DFT results

PBE+D3(BJ) run on CaZnO2 (I41/amd, no. 141) finished: volume = 12 Å³ per atom
CHGNet 0.3.0+D3(BJ) (machine-learned potential) run on ScGaAlN3 (I4mm, no. 107) finished: volume = 10 Å³ per atom
PBE+D3(BJ) run on hcp Cu (P63/mmc), +1.6% biaxial strain in the (0001) plane finished: volume = 12 Å³ per atom [measured: unstrained Cu (Fm-3m): volume 11.79 Å³/atom (293 K, diffraction)]
vdW-DF run on LiSb (P4/mmm, no. 123) finished: volume = 23 Å³ per atom